Calculated properties

crystal	space group	method	V/N [Å³/atom]	observed
Hg2K2Sb2Te5Se	Pmn21	r²SCAN	37.6	-
MgK2GeO4	Pca21	r²SCAN	15.4	-
PbCs2Ge	I41/a	r²SCAN	43.7	-
Ge4Te5	P-3m1	r2SCAN+rVV10	27.2	-
Al4Co2O9	P-3c1	r²SCAN	8.5	-
cubic Mg2Ge	-	r²SCAN	21.5	-
SrN6	Fddd	PBE0	15.2	-
B2AsP	Pmn21	r²SCAN	12.6	-
Ga6Zn5O14	P-1	r²SCAN	10.2	-
In6Se7	P21/m	r2SCAN+rVV10	25.7	In6Se7 (P21): volume 25.55 Å³/atom (diffraction)
rock salt ZrC	-	r²SCAN	13.1	volume 12.98 Å³/atom (298 K, diffraction)
Zr3N4	Cmmm	r²SCAN	13.5	Zr3N4 (I-43d): volume 10.94 Å³/atom (diffraction)